According to DFT-LDA, MgAlIn$_2$ (space group I-4m2, no. 119) (+3% biaxial strain in the (001) plane, other dimensions held) has a calculated band gap of 0.00 eV.

According to DFT (PBEsol), zinc indate (space group Imma, no. 74) has a volume of 12.6 Å³ per atom.

According to DFT (r2SCAN), SrYCuS3 (space group Cmcm) has a formation energy per atom of -1.98 eV atom⁻¹.

At the DFT-LDA level, Pb$_3$HgSeTe$_3$ (space group Amm2, no. 38) shows a lowest optical phonon frequency at Γ (imaginary shown as negative) of 25.50 cm^-1.

According to PET-OMat-S (machine-learned potential), Dy$_4$Pt$_4$BiSb$_3$ (space group P-43m, no. 215) has a VRH shear modulus G of 49.92 GPa, an isotropic Young's modulus in the Voigt–Reuss–Hill (VRH) scheme of 128.3 GPa, a maximum zone-centre vibrational frequency of the computational cell of 162.4 cm^-1, a ΔE$_{mix}$ vs. F-43m DyPtSb and F-43m DyPtBi of 2.043 meV atom⁻¹, a ν$_H$ of 0.285 and a speed of sound (longitudinal, polycrystalline) of 3.823 km/s.

According to DFT (PBEsol), TaAsO5 (space group P4/n) has a formation energy per atom of -2.06 eV atom⁻¹.

At the rVV10 level, F (space group P63/m) (remark: without LO-TO splitting) shows a highest phonon wavenumber at q = 0 (without LO–TO splitting) of 950 cm^-1.

At the DFT (PBEsol) level, Rb3NbSeTe3 (space group R3m) (remark: without LO-TO splitting) shows a highest phonon wavenumber at q = 0 (without LO–TO splitting) of 315 cm^-1.

According to PET-OMat-S (machine-learned potential), NaMgP (space group P4/nmm) has a volume of 21.6 Å³ per atom.

According to DFT (r2SCAN), Na2PbHgCl6 (space group R3) (+0.75% uniaxial strain along [1-100]) (remark: without LO-TO splitting) has a highest phonon wavenumber at q = 0 (without LO–TO splitting) of 239 cm^-1.

According to r2SCAN+rVV10, WPtS$_2$Se$_2$ (space group C2/m, no. 12) has a mean W-site bond distance (CN = 6) of 2.489 angstrom.

According to HISS+SOC, B$_3$GaP$_4$ (space group P3m1, no. 156) (remark: doubtful) has a calculated E$_g$ (direct) of 1.932 eV.

At the PET-OMat-S+D3(BJ) (machine-learned potential) level, arsenic trisulfide (space group Pnma, no. 62) (remark: without LO-TO splitting) shows a highest phonon wavenumber at q = 0 (without LO–TO splitting) of 387 cm^-1.

At the DFT (PBEsol) level, Cd2HgMnS4 (space group R3m) (remark: not the ground state) shows a formation energy per atom of -0.47 eV atom⁻¹.

According to hybrid DFT (HSE06), Ag$_5$In (space group P4/mmm, no. 123) (remark: without LO-TO splitting) has a highest phonon wavenumber at q = 0 (without LO–TO splitting) of 145 cm^-1.

At the hybrid DFT (HSE06) level, BaCu$_2$As$_2$ (space group P4/nmm, no. 129) shows a lowest optical phonon frequency at Γ (imaginary shown as negative) of 67.63 cm^-1.

According to hybrid DFT (HSE06), IrGe (space group P2$_1$3, no. 198) has a lowest optical phonon frequency at Γ (imaginary shown as negative) of 97.61 cm^-1.

At the PET-OMat-S (machine-learned potential) level, MoPtNi$_2$ (space group I4/mmm, no. 139) shows an elastic tensor component C$_{44}$ of 136.5 GPa, a ν$_H$ of 0.333, a speed of sound (longitudinal, polycrystalline) of 5.245 km/s, an aggregate shear-wave velocity V$_S$ of 2.625 km/s and a Debye temperature from elastic wave velocities of 371.5 K.

At the DFT (PBEsol) level, K3La2TbS6 (space group C2/m) shows an average bond length from Tb to its 6 closest atoms of 2.765 angstrom and an average bond length from La to its 6 closest atoms of 2.871 angstrom.

At the optB88-vdW level, ordered In$_{0.5}$Ga$_{0.5}$S$_{0.5}$Se$_{0.5}$ (space group Cm, no. 8) shows a calculated band gap of 0.40 eV.

According to DFT (PBEsol), GdYIr3Ga (space group R3m) has a ρ of 14.07 g/cm3, a mean distance to the closest neighbouring atom of 2.691 angstrom, an average bond length from Y to its 16 closest atoms of 3.150 angstrom and an average bond length from Gd to its 16 closest atoms of 3.150 angstrom.

At the DFT (r2SCAN) level, AgCu$_4$In (space group F-43m, no. 216) shows an electrical resistivity at 300 K of 8.0 uOhm cm.

At the DFT (r2SCAN) level, TaGa$_2$Al$_3$ (space group P-4m2, no. 115) shows a ρ of 6.628 g/cm3, a mean distance to the closest neighbouring atom of 2.609 angstrom, an a of 3.889 angstrom, a lattice constant c of 6.648 angstrom and a mean Ta-site bond distance (CN = 12) of 2.803 angstrom.

In experiments on Ca2Ge (P63mc), the volume is 31.39 Å³/atom (diffraction). According to PET-OMat-S (machine-learned potential), cubic dicalcium germanide has a volume of 31.2 Å³ per atom.